LaNbVSi2C (space group P4/mmm), m/n superlattice, m = 1, n = 1
functional: r²SCAN
formation enthalpy: -0.7 eV atom⁻¹

NbPtSi (space group Pnma)
functional: r2SCAN+rVV10+SOC
formation enthalpy: -0.9 eV atom⁻¹

K2AlInSb2 (space group Cm), 1 + 1 superlattice
functional: TPSS
remark: doubtful: it includes the strain energy of another functional's geometry
formation enthalpy: -0.3 eV atom⁻¹

In2Ga2P2AsSb (space group C2), m/n superlattice, m = 1, n = 1
functional: SevenNet-0 (machine-learned potential)
formation enthalpy: -0.2 eV atom⁻¹

La2FeIrPd2Sb4 (space group P21/m), m/n superlattice, m = 2, n = 2
functional: GGA-PBEsol
formation enthalpy: -0.8 eV atom⁻¹

Sc3InSe3S3 (space group R3), m/n superlattice, m = 1, n = 1
functional: rSCAN
remark: doubtful: it includes the strain energy of another functional's geometry
formation enthalpy: -1.7 eV atom⁻¹

L12 FePt3
functional: RPA@PBEsol
remark: not the ground state; doubtful: it includes the strain energy of another functional's geometry
formation enthalpy: -0.3 eV atom⁻¹
experiment: formation enthalpy = -82.78 kJ/mol (high-temperature direct synthesis calorimetry)

BaCuAs (space group P63/mmc)
functional: vdW-DF2
remark: doubtful: it includes the strain energy of another functional's geometry
formation enthalpy: -0.8 eV atom⁻¹